formula	space group	system	theory	remark	result	measured
monoclinic LaNbS4	P2/c	-	OFR2	-	volume 22.9 Å³ per atom	-
monoclinic HgSSeZn	Cc	-1.2% uniaxial strain along [010]	HSE06	-	calculated smallest direct gap 1.265 eV; energy relative to the unstrained cell 0.720 meV/atom; uniaxial stress, positive in tension -0.799 GPa	-
TaVCrRu	P4mm	-	r2SCAN	-	density 11.44 g/cm³; mean distance to the nearest neighbour 2.590 Å; lattice constant a 3.028 Å; lattice constant c 6.093 Å; mean distance from the V site to its 14 nearest neighbours 2.779 Å	-
TiOsTe	F-43m	-	WC	-	volume 19.4 Å³ per atom	-
rhombohedral AsSe2Tl	R3m	-	HSE06	-	lowest optical phonon at the zone centre (negative if imaginary) -28.96 cm⁻¹	-
triclinic Br3ClH3I2LiNa2	P1	-	PBEsol	-	formation energy -0.93 eV per atom	-
chalcopyrite magnesium silicon phosphide	I-42d	+3% uniaxial strain along [100], other dimensions held	HSE06	-	calculated band gap 2.01 eV	unstrained MgSiP2 (chalcopyrite, I-42d): band gap 2.34 eV (UV-vis-NIR transmittance)
tetragonal Cu3Pt2Rh	P4/mmm	-	MACE-MPA-0 (machine-learned potential)	-	volume 13.7 Å³ per atom	-
hexagonal CoCu2Sn2	P-6m2	-	HSE12s	-	density of states within about 0.2 eV of the Fermi level 0.295 states/eV per atom	-
orthorhombic AlCuLaZn2	Imm2	-	AM05	-	density of states within about 0.2 eV of the Fermi level 0.737 states/eV per atom	-
YPdP	P63/mmc	-	PET-OMat-S (machine-learned potential)	-	lowest optical phonon at the zone centre (negative if imaginary) 57.77 cm⁻¹	-
rhombohedral Al4C3	R-3m	-2% biaxial strain in the (10-10) plane	DD-r2SCANH	-	calculated smallest direct gap 3.025 eV	-
orthorhombic O4SbSc	Cmmm	-	LDA	-	bulk modulus 201 GPa	-
tetragonal BCo2Ga2La	P4/mmm	+3.38% shear strain between [100] and [001]	PBEsol+DMFT	-	calculated band gap 0.00 eV	-
tetragonal Cl4In2Se	I4/mmm	-	AFQMC	-	cohesive energy 2.573 eV/atom	-
rhombohedral HfMgN2	R-3m	-0.5% uniaxial strain along [0001]	r2SCAN	-	mean transverse strain 0.061 %	-
TeSe2	C2	-	DD-RSH-CAM	-	calculated band gap 1.04 eV	-
tetragonal C2SiTi	P-4m2	-	mBJ	-	calculated smallest direct gap 1.100 eV	-
orthorhombic Co2Si2TaTi	Amm2	-	r2SCAN	-	lattice constant a 3.827 Å; lattice constant b 3.208 Å; lattice constant c 12.66 Å; density 8.606 g/cm³; mean distance to the nearest neighbour 2.427 Å; shortest distance from Co to its first shell of neighbours 2.359 Å	-
monoclinic Si2TaV	P2/m	-	HSE06	-	calculated band gap 0.00 eV	-
tetragonal MoRh2W	P4/mmm	-	LDA	without LO-TO splitting	highest zone-center phonon frequency 227 cm⁻¹	-
Zr2SSeTe2	P3m1	at 1 GPa	r2SCAN+D3(BJ)	-	density of states within about 0.2 eV of the Fermi level 0.144 states/eV per atom	-
tetragonal Ca2In2La4OS	I4/mmm	-	MACE-MPA-0 (machine-learned potential)	-	bulk modulus 52 GPa	-
3R-silver aluminate	-	-	r2SCAN+rVV10	-	volume 10.9 Å³ per atom	AgAlO2 (P63/mmc): volume 11.09 Å³/atom (diffraction)